First-principles data

ZnHfF6 (P42/m)
functional: HSE06
calculated energy gap: 8.60 eV

LiPO3 (#15)
functional: G0W0 with the Bethe-Salpeter equation (from r²SCAN)
remark: estimated for the indirect exciton, with the direct one at 8.91 eV
calculated optical gap E_opt from G_0W_0 plus the Bethe-Salpeter equation: 8.81 eV

NaMnF4 (#109)
functional: r2SCAN
net spin moment: 0.67 μB/atom

MnScSb2O6 (#1)
functional: r²SCAN+rVV10
volume per atom: 15.4 Å^3/atom

CsBiF6 (#148)
functional: HSE06
formation energy from the elements: -2.28 eV atom⁻¹

CuPtO2 (#53)
functional: r2SCAN
volume per atom: 11.8 Å^3/atom

Sr2IrO4 (#139)
functional: r2SCAN
ρ: 7.40 g/cc
energy relative to competing phases: 19 meV atom⁻¹
E_coh per atom: 5.33 eV atom⁻¹
DOS at E_F: 0.30 per eV per atom

LiMgCuSi (#216)
functional: PBE
ρ: 3.54 g/cc
E_coh per atom: 2.93 eV atom⁻¹
DOS at E_F: 0.11 per eV per atom

Mn2V2O7 (#43)
functional: r2SCAN
largest atomic magnetic moment: 3.90 μ_B
magnetization: 0.00 T
energy change from FM to the most stable non-FM ordering: -9 meV per magnetic atom
experiment: Mn2V2O7 (alpha, triclinic, P-1): ordered moment 5.19 μB (single crystal, for Mn, 4 K, single-crystal neutron diffraction refinement)

LiSr2Nb3O10 (#119)
functional: HSE06
calculated energy gap: 2.89 eV

RbTlPb2F6 (#99)
functional: HSEsol
calculated energy gap: 3.54 eV

Pt8Pb (#139)
functional: PBE
net spin moment: 0.00 μB/atom

ScHfBe4C4 (#164)
functional: r²SCAN+rVV10
compression modulus: 204 GPa

Ag2TeS3 (#9)
functional: r²SCAN+rVV10
ρ: 5.28 g/cc
energy relative to competing phases: 35 meV atom⁻¹
E_coh per atom: 3.06 eV atom⁻¹

Pd2InBi2 (#139)
functional: r2SCAN
volume per atom: 22.2 Å^3/atom

Na5W14O44 (#2)
functional: r2SCAN
remark: the magnetic order is undecided
largest atomic magnetic moment: 0.05 μ_B
magnetization: 0.01 T
magnitude of the spin polarization at the Fermi level: 84 %

Ir5Si3 (#55)
functional: r2SCAN
formation energy from the elements: -0.53 eV atom⁻¹

Li3Fe13Co4 (#140)
functional: r2SCAN
largest atomic magnetic moment: 2.96 μ_B
magnetization: 1.87 T
magnitude of the spin polarization at the Fermi level: 51 %
energy change from FM to the most stable non-FM ordering: 72 meV per magnetic atom

Cu2ZnTiS4 (I-4)
functional: r²SCANh
net spin moment: 0.00 μB/atom

NiAs-type BaO (#194)
functional: r2SCAN
formation energy from the elements: -2.74 eV atom⁻¹
experiment: BaO (Fm-3m): formation enthalpy -554 kJ/mol (298 K)

NaMnWBr6 (P312)
functional: r²SCAN+U
ρ: 4.52 g/cc
energy relative to competing phases: 32 meV atom⁻¹

ThPSe (#14)
functional: HSE06
calculated energy gap: 0.00 eV

EuTiN2 (#59)
functional: r2SCAN
ρ: 6.85 g/cc
energy relative to competing phases: -138 meV atom⁻¹
E_coh per atom: 5.77 eV atom⁻¹
DOS at E_F: 0.26 per eV per atom

HfZrFe4 (F-43m)
functional: r2SCAN
ρ: 9.29 g/cc
energy relative to competing phases: 3 meV atom⁻¹
E_coh per atom: 5.34 eV atom⁻¹
DOS at E_F: 0.55 per eV per atom

Cs3FeSe3 (#12)
functional: r²SCAN+rVV10
formation energy from the elements: -1.16 eV atom⁻¹

Li2MgAl2Te5 (#20)
functional: r2SCAN
ρ: 3.93 g/cc
energy relative to competing phases: 4 meV atom⁻¹
E_coh per atom: 3.23 eV atom⁻¹

BaZrCl6 (#148)
functional: PBE
ρ: 2.76 g/cc
energy relative to competing phases: 18 meV atom⁻¹
E_coh per atom: 4.22 eV atom⁻¹
experiment: BaZrCl6 (phase not stated): density 3.15 g/cm³ (298 K)

ThCr2Si2-type RbCo2Se2 (#139)
functional: r2SCAN
ρ: 5.48 g/cc
E_coh per atom: 3.65 eV atom⁻¹
DOS at E_F: 0.45 per eV per atom

YCo (Pm-3m), (110) surface
functional: r2SCAN
specific surface energy: 1.53 J/m^2

MnAl2Te4 (#121), transition: Néel
functional: r²SCAN+rVV10 fit to orders
paramagnetic Curie temperature θ_p by total-energy mapping of magnetic orders: -55 K

hexagonal Eu2O3
functional: PBEsol
ΔE(f → empty bands) in the Hubbard-I limit: 7.6 eV

Li2Mg(CO3)2 (#12)
functional: r2SCAN
formation energy from the elements: -2.08 eV atom⁻¹